## In2GaAlO6 in P-6m2, hexagonal, +4.5% shear strain between [0001] and [11-20]
DFT (PBE) results
average electron effective mass: 0.22 m0

## BaSr2MgGe2O8 in P-3m1, trigonal
DFT (PBE) results
C33: 233.7 GPa
C44: 43.27 GPa
Hill-averaged Poisson ratio: 0.257
isotropic aggregate VP: 5.577 km/s
aggregate shear-wave velocity VS: 3.188 km/s
Debye temperature from elastic constants: 433.8 K

## NiGa2O4 (nickel gallium oxide) in I4/mmm, tetragonal
PET-OMat-S (machine-learned potential) results
minimum optical phonon frequency ω_min at the Γ point (imaginary modes negative): -289.3 cm⁻¹

## KCuO in P63/mmc, hexagonal
DFT-LDA results
remark: doubtful: it includes the strain energy of another functional's geometry
formation energy from the elements: -0.9 eV atom⁻¹

## Mn3FeCo12 in P4/mmm, tetragonal
MEAM (force field) results
bulk modulus: 195 GPa

## wurtzite lithium chloride
PBE+D3 results
V/N: 20 A^3/atom
expt.: LiCl (Fm-3m): volume 17.00 Å³/atom (diffraction)

## Sn6PbSi3 in Cm, monoclinic, -4.5% uniaxial strain along [100]
PBEsol+D3(BJ) results
calculated energy gap: 0.0 eV

## Pb2BiTaO6 in Amm2
DFT (PBEsol) results
unit-cell parameter a: 8.067 angstrom
lattice parameter b: 6.326 angstrom
lattice constant c: 6.524 angstrom
calculated density: 8.981 g/cc
average distance from each atom to its closest neighbor: 2.068 angstrom
distance from tantalum to the closest atom in its first coordination shell: 1.849 angstrom

## PtPdTe2S2 in Pm, monoclinic, -1.6% biaxial strain in the (001) plane
optB88-vdW results
V/N: 22 A^3/atom

## HfMoVC2 in R3m, rhombohedral
DFT (PBEsol) results
formation energy from the elements: -0.5 eV atom⁻¹

## B2 cobalt monoaluminide in Pm-3m, cubic
DFT (PBEsol) results
mean density of states in a window of roughly ±0.2 eV centred on EF: 0.420 states/eV per atom
average Fermi velocity: 3.201 10⁵ m/s

## Al2PSb in R3m, rhombohedral, -1% biaxial strain in the (0001) plane
DFT-LDA results
minimum optical phonon frequency ω_min at the Γ point (imaginary modes negative): 73.68 cm⁻¹

## NiCu5 in P-3m1
MACE-MPA-0 (machine-learned potential) results
formation energy from the elements: 0.0 eV atom⁻¹

## MgCd2PAs in P3m1, trigonal
DFT (PBE) results
remark: doubtful: the gap is so narrow that the bands may be crossed or inverted
calculated energy gap: 0.0 eV

## HfTiSe4 in P-3m1
PBE+D3(BJ) results
V/N: 22 A^3/atom

## delafossite LuAgO2, +1.5% uniaxial strain along [11-20], other dimensions held
DFT (PBEsol) results
strain-induced change in total energy: 1.689 meV per atom
applied uniaxial stress (σ > 0 for tension): 2.670 GPa